Calculated properties

[PBEsol] HfTa2NbC4 (P2/m, no. 10), V_{C}⁰ center (next to 1 Hf, 2 Nb and 3 Ta), cell size N_atoms = 32: avg. 1NN radial relaxation around the defect (+ outward, − inward) = 0.090 Å, greatest distance moved by any host atom = 0.117 Å
[HSE06@PBE] gallium monosulfide (R3m, no. 160), two-dimensional structure, 2 layers thick: conduction band minimum below the vacuum level = 3.61 eV
[PBE+D3] vacancy-ordered double perovskite cesium hexabromostannate(IV), (1 1 1) surface, d_slab = 6.2 Å: calculated min. direct gap = 1.835 eV
[HSE06@PBE] sillimanite (Al2SiO5): calculated widest gap in the density of states around EF = 7.088 eV, calculated electronic gap between occupied and empty levels = 7.088 eV [measured: band gap = 9.1 eV (single crystal, XPS valence edge plus core-level electron energy loss onset)]
[HSE06] Cs2AgCrCl6 (P-3m1), neutral Cl vacancy, 30-atom cell (remark: doubtful): calculated widest gap in the density of states around EF = 2.391 eV
[PBEsol] InAl5Sb6 (P2, no. 3), Hg_{Al} center (site 3 of 3), sublattice concentration 1/10: calculated widest gap in the density of states around EF = 0.781 eV, calculated electronic gap between occupied and empty levels = 0.000 eV
[PBEsol] ScNbGa2 (1 1 0) surface (P4/mmm, no. 123), d_slab = 8.2 Å: average nearest-neighbour interatomic distance = 2.807 Å, film thickness (nucleus to nucleus) = 6.508 Å, shortest nearest-neighbor distance = 2.734 Å
[rVV10] ordered Si0.5Sn0.5 (P1, no. 1): DOS near EF (about ±0.4 eV) = 0.105 states/eV per atom